Calculations on Ti2FeIr2PdZnGa (space group I212121, no. 24) ([100] axis strained by +2.4%, remaining dimensions unchanged) with HSE06 yield a net magnetic moment of 0.2 μB/atom.
Calculations on niobium(II) sulfide (space group P-6m2, no. 187) (+0.75% biaxial strain parallel to (0001)) with PBEsol yield a volume of 15 Å³/atom. In experiments on unstrained NbS (P-6m2), the volume is 15.55 Å³/atom (diffraction).
Calculations on RuO4 (space group C2/c) (at 3 GPa) with PET-OMat-S+D3(BJ) (machine-learned potential) yield a volume of 14 Å³/atom.
Calculations on ordered Cd0.75Hg0.25Te (space group Fmm2, no. 42) (uniaxially strained by +0.75% along [110]) with r2SCAN yield a hole mass (harmonic mean over directions) of 0.151 m_e.